Calculated properties

1. Ti2Ge [R-3m, rhombohedral]: DFT-r2SCAN (remark: doubtful: it includes the strain energy of another functional's geometry) formation energy -0.15 eV atom⁻¹
2. TiNaTlF6 [F-43m, cubic]: DFT-PBE εs 10.0
3. VTiBa2S6 [P-3m1, trigonal]: DFT-r2SCAN (remark: doubtful) near-Fermi-level density of states (DOS, window half-width ≈ 0.2 eV) 0.218 states/eV per atom, spin polarization near the Fermi level 45.26 %, max. atomic spin moment ms 0.457 Bohr magnetons
4. TaSi2 [Fddd, orthorhombic]: DFT (LDA) near-Fermi-level density of states (DOS, window half-width ≈ 0.2 eV) 0.299 states/eV per atom
5. Sn2NiK2O6 [C2221, orthorhombic]: PBE+U formation energy -1.73 eV atom⁻¹
6. LaYAl2O6 [R32]: GW (G0W0 from PBE) calculated lowest direct band-gap energy E_dir 6.970 eV
7. NbTi2CN2 [P-3m1, trigonal], -3% biaxial strain in the (0001) plane: DFT-PBEsol atomic volume 9.6 Å^3/atom
8. Hf3GeO8 [P-4m2, tetragonal]: DFT-r2SCAN calculated lowest direct band-gap energy E_dir 1.676 eV
9. MoN [P63/mmc], -0.8% biaxial strain in the (0001) plane: SevenNet-l3i5 (machine-learned potential) atomic volume 10.1 Å^3/atom; vs experiment: unstrained MoN (P63mc): volume 10.01 Å³/atom (diffraction)
10. ZnO [F-43m], -0.5% biaxial strain in the (111) plane: GW (G0W0 from PBE) calculated lowest direct band-gap energy E_dir 1.696 eV; vs experiment: unstrained ZnO (zinc blende, F-43m): band gap 3.27 eV
11. MgZnSn2O6 [R3]: DFT-PBEsol calculated lowest direct band-gap energy E_dir 1.946 eV
12. CdZn2SSe2 [Cm], +1% uniaxial strain along [100], other dimensions held: DFT-PBEsol energy relative to the unstrained structure 0.734 meV/atom, uniaxial stress σ (positive in tension) 0.988 GPa
13. Cd4SSe2Te [Pmm2], -1% uniaxial strain along [010]: DFT-PBEsol atomic volume 28.6 Å^3/atom
14. Lu2BeP2S [P-6m2, hexagonal]: DFT-PBE atomic volume 23.9 Å^3/atom
15. NbTaLi2O6 [R3, rhombohedral], +1% biaxial strain in the (11-20) plane: CHGNet 0.3.0 (machine-learned potential) energy relative to the unstrained structure 1.294 meV/atom, average in-plane normal stress (+ tensile, − compressive) 1.853 GPa
16. Ti2SnPbO6 [P4/mmm, tetragonal]: DFT-r2SCAN formation energy -2.48 eV atom⁻¹
17. CdFeNa2As2 [P-4m2, tetragonal], no spin: DFT-PBEsol atomic volume 19.8 Å^3/atom
18. Al5Ga3As8 [P3m1, trigonal], +1.2% biaxial strain in the (11-20) plane: PET-MAD-S 1.6 (machine-learned potential) energy relative to the unstrained structure 2.916 meV/atom, average in-plane normal stress (+ tensile, − compressive) 1.687 GPa
19. tetragonal TiPbO3 [P4mm, tetragonal]: DFT-PBEsol lattice parameter a 3.875 angstrom, c-axis length 4.207 angstrom, density ρ 7.967 g/cm3, average nearest-neighbor distance 1.996 angstrom; vs experiment: a = 3.902, c = 4.147 Å (tetragonal), density 7.94 g/cm³ (tetragonal, calculated from crystal structure)
20. ZrSi2O6 [C222, orthorhombic], +3% biaxial strain in the (010) plane: DFT-PBE energy relative to the unstrained structure 13.23 meV/atom, average in-plane normal stress (+ tensile, − compressive) 4.134 GPa
21. Er2Ni4GaSi3 [P4mm]: DFT-PBE formation energy -0.77 eV atom⁻¹
22. HgCdTe2 [P3m1, trigonal], +0.5% uniaxial strain along [11-20]: Stillinger-Weber (force field) atomic volume 33.9 Å^3/atom
23. Al2GaInP4 [R3m, rhombohedral], -1% biaxial strain in the (0001) plane: GFN1-xTB (tight binding) (remark: without LO-TO splitting) highest-frequency Γ mode without LO–TO splitting 410 cm⁻¹
24. half-Heusler FeVSb, on the lattice of NbFeSb: DFT-PBEsol hole effective mass (harmonic mean over directions) 1.137 m_e, Voigt–Reuss–Hill shear modulus 45.76 GPa, VRH-averaged elastic modulus E 121.5 GPa, elastic stiffness constant C11 223.7 GPa, elastic stiffness constant C12 64.85 GPa